With r2SCAN, we obtain for trigonal NiCu10Al3 (P3m1, #156) (at 12 GPa) a volume of 11.3 Å³ per atom.
With HSE06, we obtain for orthorhombic In5AlP3Sb3 (Amm2, #38) a calculated band gap of 0.00 eV.
Calculations on Nb4V2Mo3 (P-3m1) (+2% biaxial strain in the (0001) plane) with HSE06 yield a calculated band gap of 0.00 eV.
Calculations on tetragonal Nb8Mn (I4/mmm, #139) with r2SCAN yield a volume of 17.1 Å³ per atom.
Calculations on cubic LaMn3O4 (Pm-3n, #223) with r2SCAN yield a density of states within about 0.4 eV of the Fermi level of 0.332 states/eV per atom, a spin polarisation near the Fermi level of 18.24 % and a largest spin moment on one atom of 3.719 μB.
With PBEsol, we obtain for Eu2BiSb2 (Immm) (+1% uniaxial strain along [010]) a density of states within about 0.2 eV of the Fermi level of 2.024 states/eV per atom, a spin polarisation near the Fermi level of 83.62 %, a largest spin moment on one atom of 6.518 μB, an energy relative to the unstrained cell of 0.555 meV/atom and a uniaxial stress, positive in tension of 0.637 GPa.
With r2SCAN, we obtain for triclinic C6H28N6S6Ge2 (P-1, #2) (remark: doubtful) an electron effective mass of 2.33 electron masses.
Calculations on tetragonal RuNi2AlC (P4/mmm, #123) with LDA yield a formation energy of -0.22 eV per atom.
Calculations on trigonal SrIr2O6 (P-31m, #162) (+2.25% uniaxial strain along [0001]) with MACE-MPA-0 (machine-learned potential) yield an energy relative to the unstrained cell of 1.379 meV/atom and a uniaxial stress, positive in tension of 1.333 GPa.
With r2SCAN, we obtain for monoclinic Cu4SnGeTe6 (Cm, #8) (-1% uniaxial strain along [010]) a volume of 27.6 Å³ per atom.
Calculations on tetragonal Nb2VAu2 (I4/mmm, #139) with PET-MAD-S 1.6 (machine-learned potential) yield an elastic constant C44 of 38.25 GPa, a Poisson's ratio (Hill average) of 0.376, a longitudinal speed of sound in a polycrystal of 4.136 km/s, a transverse speed of sound in a polycrystal of 1.846 km/s and an elastic Debye temperature of 241.8 K.
With HSE06, we obtain for tetragonal Al5P2AsSb2 (I-4m2, #119) a calculated smallest direct gap of 1.409 eV.
In experiments on SbO2IF8 (P21/c), the volume is 14.60 Å³/atom (diffraction). Calculations on SbO2IF8 (P21/c) with r2SCAN+D3(BJ)-ATM yield a volume of 13.8 Å³ per atom.
Calculations on triclinic C9H5N (P-1, #2) with TASK yield a calculated smallest direct gap of 3.597 eV.
With SCAN+rVV10, we obtain for rhombohedral MgCd3S2Se2 (R3m, #160) a formation energy of -0.93 eV per atom.
Calculations on tetragonal CrAg3 (I4/mmm, #139) with PBEsol yield a volume of 16.3 Å³ per atom.
Calculations on PtRu (R-3m) with PBEsol yield a volume of 14.1 Å³ per atom.
Calculations on monoclinic antimony pentachloride (P2_1/c, #14) with HSE06+D3 yield an electron effective mass of 1.21 electron masses.
With HSE03, we obtain for tetragonal LuScNb2Si2 (P4mm, #99) a calculated band gap of 0.00 eV.
Calculations on tetragonal Mo2Co5NiAl4 (I4/mmm, #139) with rev-vdW-DF2 (remark: doubtful: it includes the strain energy of another functional's geometry) yield a formation energy of -0.41 eV per atom.
With rev-vdW-DF2, we obtain for rhombohedral MoH3F3 (R3m, #160) (at 12 GPa) a hole mass (harmonic mean over directions) of 1.472 m_e.
Experiment gives MnGeO3 (R-3) an ordered moment of 4.6 μB (for Mn, at 4.2 K, by neutron diffraction, on a powder). Calculations on ilmenite-type manganese metagermanate (R-3, #148) (-1.5% biaxial strain in the (0001) plane) with r2SCAN yield a largest spin moment on one atom of 4.494 μB, an energy relative to the unstrained cell of 6.320 meV/atom and a mean in-plane stress, positive in tension of -6.235 GPa.
With r2SCAN, we obtain for tetragonal Hf3ScSb2 (P-4m2, #115) a density of 10.45 g/cm³, a mean distance to the nearest neighbour of 2.893 Å, a lattice constant a of 4.054 Å, a lattice constant c of 7.966 Å and a mean distance from the Sb site to its 9 nearest neighbours of 2.955 Å.
Calculations on SnPbGe4Si10 (Amm2) (+0.75% biaxial strain in the (010) plane) with r2SCAN yield a volume of 22.8 Å³ per atom.